Simulation summary

Within HSE06@PBE, trigonal ordered W0.5Mo0.5Se0.75Te1.25 (P3m1) (under biaxial strain of -1.5% in the (0001) plane) is found to have a computed minimum direct energy gap of 1.396 eV. Within DD-RSH-CAM, orthorhombic SnFI (Pnma) is found to have a computed minimum direct energy gap of 3.470 eV. C14H14Cl2N2O4Pt (C2/c) (at 6 GPa) was studied in r2SCAN+rVV10, where its computed minimum direct energy gap equals 2.392 eV. HfSe3 (P21/m) was studied in LDA (remark: doubtful: the result may owe much to the strain of another method's geometry), where its computed minimum direct energy gap equals 0.583 eV. Within HSE06, orthorhombic ordered Hf0.75Zr0.25O2 (Pmmm) is found to have a computed minimum direct energy gap of 5.108 eV. hexagonal ordered GaTe0.5Se0.5 (P63mc) (+1.6% biaxial strain parallel to (0001), zero out-of-plane strain) was studied in rev-vdW-DF2, where its computed minimum direct energy gap equals 0.377 eV. Experiment gives GaTe0.5Se0.5 (alloy, monoclinic, C2/m) a band gap of 1.8 eV (nanostructure, photoluminescence). Within PBEsol+D3, orthorhombic diantimony triselenide (sheared by +4.5% between the [001] and [010] axes) is found to have a computed minimum direct energy gap of 0.861 eV. Experimentally, unstrained Sb2Se3 (orthorhombic, Pnma) has a smallest direct gap of 1.17 eV (298 K). InGa3BP5 (R3m) was studied in evGW0@r2SCAN, where its computed minimum direct energy gap equals 1.013 eV. Ag5Te2Cl (C2/m) (on the lattice of Ag5Se2Cl) was studied in PBE0-1/3, where its computed minimum direct energy gap equals 2.864 eV. monoclinic C6F4I2 (P21/c) (under biaxial strain of -1% in the (001) plane) was studied in DD-r2SCANH, where its computed minimum direct energy gap equals 5.636 eV. monoclinic calcium tin chloride (CaSnCl4) (C2/m) was studied in HSE06, where its computed minimum direct energy gap equals 3.956 eV. Within LDA, PbCdSSe (Cm) is found to have a computed minimum direct energy gap of 1.296 eV.